Crystal, Symmetry, Case, Theory, Remark, Result, experiment
Ru2Cu7Al3 intermetallic, P3m1, -, DFT (r2SCAN), -, lattice constant a 4.107 Å; lattice constant c 10.25 Å, -
Cd5MgS2Se4, R3, "P substitutional on Se (P_Se) (next to 3 Cd and 1 Mg), 1 in 8", hybrid DFT (HSE06), -, substitution energy 2.7 eV, -
InSb, P42/mnm, "(101) surface, 12.0 Å film", hybrid DFT (HSE06), -, computed smallest direct gap 1.284 eV, "bulk InSb (zinc blende, F-43m): band gap = 0.24 eV"
Pd8Zn3P2 (palladium zinc phosphide), Cmmm, "(010) face, 12.7 Å film", BEEF-vdW, doubtful: it includes the strain energy of another functional's geometry, surface energy 1.2 J/m², -
La2Pd2Au3 intermetallic, C2/m, "neutral Pd on the Au site (Pd_Au) (12-fold site), 28-atom cell, from the pure elements", r²SCAN+D3(BJ), -, formation energy 0.1 eV, -
Mg3WN3 (magnesium tungsten nitride), Cmcm, -, hybrid DFT (HSE06), -, computed gap between filled and empty levels 0.000 eV, -
BaMgAgGa intermetallic, R3m, "(11-20) face, 4.7 Å film", hybrid DFT (HSE06), -, density of states within about 0.2 eV of the Fermi level 0.466 states/eV per atom, -
LaPd9In2, P4/mmm, "Mg substituting for In, 1 in 4", DFT (r2SCAN), -, substitution energy 0.1 eV, -
ilmenite nickel(II) titanate, R-3, -, AM05+U, not the ground state, largest spin moment on one atom 1.768 μB, "ordered moment = 2.3 μB (for Ni, neutron diffraction)"
CdHg6S2SeTe4, Cm, -, CAM-B3LYP, -, energy of mixing from CdHg6SeTe6 and CdHg6SeS6 in the Imm2 structure 14.75 meV/atom, -
La3PdZn intermetallic, C2/m, "(100) face, 8.2 Å film", DFT (r2SCAN), -, surface energy 0.9 J/m², -
FeGa2Al6 intermetallic, P-62m, "(10-10) face, 18.2 Å film", WC, -, work function 4.3 eV, -
YIrGe (yttrium iridium germanide), Pnma, "(110) face, 3.6 Å film", DFT (PBEsol), -, work function 3.6 eV, -
C2NZr6, -, "(101)-cut slab, about 10 Å thick ({301} on the underlying tetragonal axes), with Ge for the outermost C", WC, -, work function 4.6 eV, -
wolframite indium tantalate, -, "Re substitutional on Ta (Re_Ta), 1 in 4", DFT (r2SCAN), -, net spin moment of the cell 2 μB, -
Cl2H3Rb5(010) surface, C2/m, 6.5 Å film, r²SCAN+D4, "doubtful: the cells may differ in a second way, such as a distortion that only some of them made, so their differences needn't come from the stated change", surface energy 0.3 J/m², -